Formula; Space group; Case; measured; Theory; Remark; Result
ordered AlAs₀.₂Sb₀.₈; R3m, No. 160; -; -; PBEsol; -; "transverse speed of sound in a polycrystal 2.697 km/s; elastic Debye temperature 294.4 K"
Pt7 Sc1; Fm3̄m, No. 225; -; -; MACE-MPA-0 (machine-learned potential); without LO-TO splitting; highest zone-center phonon 195 cm-1
PdPtSb; F-43m; -; -; r²SCAN; -; "density of states within about 0.2 eV of the Fermi level 0.562 states/eV per atom; mean Fermi velocity 7.625 10⁵ m/s; Drude plasma energy (mean over directions) 6.646 eV; resistivity times mean free path, ρλ (mean over directions) 8.625 10⁻¹⁶ Ω m²"
Li4 N2 Sr1; I4₁/amd, No. 141; -; -; PBEsol; without LO-TO splitting; highest zone-center phonon 735 cm-1
MgCuSn; F-43m; -; volume = 20.09 Å³/atom (diffraction); PET-OMAD-S (machine-learned potential); -; volume 19 Å³/atom
Ag1 Au2 In1; P4/mmm, No. 123; -; -; PBEsol; -; volume 18 Å³/atom
As1 B3 P1 Sb1; P3m1, No. 156; (0001) in-plane biaxial strain of -1.5%; -; PBEsol; -; "lowest optical phonon at the zone centre (negative if imaginary) 102.1 cm⁻¹; mean lattice thermal conductivity at 300 K 222.4 W/(m K); lattice thermal conductivity across the c axis at 300 K 275.7 W/(m K); lattice thermal conductivity along the c axis at 300 K 115.7 W/(m K); mean lattice thermal conductivity at 300 K with a single isotope of each element 262.6 W/(m K)"
Cd5SnS4Te2; P3m1; -; -; HSE06; -; volume 30 Å³/atom